Computed values

Experimentally, unstrained LaNbO4 (monoclinic fergusonite, C2/c) has a band gap of 4.35 eV (powder, UV-vis diffuse reflectance). With MS2, we obtain for lanthanum niobate in P4̄m2 (constrained to the YNbO₄ lattice) a computed E_g of 1.4 eV.
Calculations on Ag2AuSn in Fm-3m with PW91 yield a density of states N(E) averaged over approximately E_F ± 0.2 eV of 0.300 states/eV per atom and an average Fermi velocity of 10.72 10⁵ m/s.
With DFT-PBEsol, we obtain for AuCu₃O₂ in R3̄m a density of 8.408 g/cm^3.
Calculations on Ca₂TiVO₆ in P4/mmm with DFT-PBE (remark: doubtful) yield a Fermi-level density of states of 0.273 states/eV per atom and a maximum local spin moment of 0.484 μB.
With DFT-PBEsol, we obtain for CdHgZn₃Te₅ in Cm (ε_[001] = +1%, uniaxial) a unit-cell edge length a of 22.84 angstrom, a length of lattice vector b of 4.386 angstrom, a lattice constant c of 6.321 angstrom, a density of 6.261 g/cm^3, a mean nearest-neighbour (NN) spacing of 2.667 angstrom and a min. Hg–1NN distance of 2.806 angstrom.
Calculations on W₂MoS₆ in P3m1 (ε_biax = +3% in the (0001) plane) with PET-MAD-S 1.6+D3(BJ) (machine-learned potential) yield an average volume per atom of 19 Å3/atom.
With DFT (r2SCAN), we obtain for a freestanding sheet of tantalum disulfide a density of states N(E) averaged over approximately E_F ± 0.2 eV of 0.767 states/eV per atom and a mean in-plane stiffness (2D Young's modulus) of 112.5 N/m.
Calculations on Cu2CoSnS4 in Fmm2 (+1% uniaxial strain along [001]) with mBJ yield a maximum local spin moment of 2.386 μB.